Computed values

HSE06 run on delafossite GaCuO2, at 5 GPa finished: computed band-gap energy = 2.6 eV [measured: GaCuO2 (R-3m) at ambient pressure: band gap 2.55 eV (powder, optical absorption)]
GW (G0W0 from HSE06) run on In2CuLiTeSe3 in Cm finished: computed band-gap energy = 1.3 eV
HSE06 run on AuGeP in R3m finished: computed band-gap energy = 1.4 eV
HSE06 run on lanthanum sulfide LaS2 in C2/m finished: computed band-gap energy = 2.8 eV
r2SCAN+rVV10 run on Mg-Ir-Sn compound MgIr2Sn2 in P-3m1, +1.5% equibiaxial strain in (11-20), other strain components zero finished: computed band-gap energy = 0.0 eV
HSE06 run on Ta2VMo in Fm-3m finished: computed band-gap energy = 0.0 eV
M05-2X run on CdMgSSe in P3m1 finished: computed band-gap energy = 4.5 eV
HSE06 run on ZnS in P63mc, at 10 GPa finished: computed band-gap energy = 3.9 eV [measured: ZnS (sphalerite, F-43m) at ambient pressure: band gap 3.6 eV]